At the r2SCAN level, antiperovskite Fe3RhN (Pm-3m) shows a net magnetization of 1.92 μ_B/atom. In experiments on it, the saturation moment per atom is 1.66 μB (powder, saturation magnetisation).
According to r2SCAN+rVV10, trigonal Ga<sub>2</sub>Li<sub>5</sub>C<sub>12</sub> (P-3m1) has a net magnetization of 0.00 μ_B/atom.
At the r2SCAN level, cubic Pt<sub>6</sub>CoCr (Fm-3m) (remark: the magnetic order is undecided) shows a net magnetization of 0.78 μ_B/atom.
At the r2SCAN level, orthorhombic NiUSi<sub>2</sub> (Cmcm) shows a net magnetization of 0.00 μ_B/atom. In experiments on it, the saturation moment per atom is 0.28 μB (CeNiSi2 type).
According to r2SCAN, triclinic Ta<sub>4</sub>TiAlLa<sub>4</sub>KO<sub>20</sub> (P-1) has a net magnetization of 0.00 μ_B/atom.
At the r2SCAN+rVV10 level, HfY14CaON15 (P4/mmm) shows a net magnetization of 0.00 μ_B/atom.
According to r2SCAN+rVV10, trigonal Zn<sub>4</sub>MgTe<sub>5</sub> (P3m1) has a net magnetization of 0.00 μ_B/atom.
According to r2SCAN, orthorhombic RhZr<sub>2</sub>B<sub>6</sub> (Pbam) has a net magnetization of 0.00 μ_B/atom.
At the r2SCAN+rVV10 level, cubic Ag<sub>3</sub>Si<sub>5</sub>As<sub>6</sub> (I-43m) shows a net magnetization of 0.00 μ_B/atom.
According to r2SCAN, ZrVZn4 (P4/mmm) has a net magnetization of 0.00 μ_B/atom.
According to r2SCAN, ZrRe12Tc12Ge4 (I-43m) has a net magnetization of 0.00 μ_B/atom.
According to r2SCAN+rVV10, tetragonal SnZnAs<sub>2</sub> (P-4m2) has a net magnetization of 0.00 μ_B/atom.
At the r2SCAN+rVV10 level, monoclinic Zn<sub>2</sub>Hg<sub>2</sub>Se<sub>3</sub>S (C2) shows a net magnetization of 0.00 μ_B/atom.
According to r2SCAN+rVV10, tetragonal Ga<sub>4</sub>Na<sub>3</sub>KTe<sub>8</sub> (P422) has a net magnetization of 0.00 μ_B/atom.
At the r2SCAN+rVV10 level, triclinic AsTeSe<sub>2</sub> (P1) shows a net magnetization of 0.00 μ_B/atom.
According to r2SCAN+rVV10, orthorhombic Ac<sub>2</sub>Ba<sub>2</sub>GeSe<sub>2</sub>S (Pmma) has a net magnetization of 0.00 μ_B/atom.